Computed values

formula  space group  method  volume [Å³/atom]  expt.
intermetallic NbZn2  Fd-3m, #227  r²SCAN+SOC  14.7  NbZn2 (P63/mmc): volume = 15.02 Å³/atom (diffraction)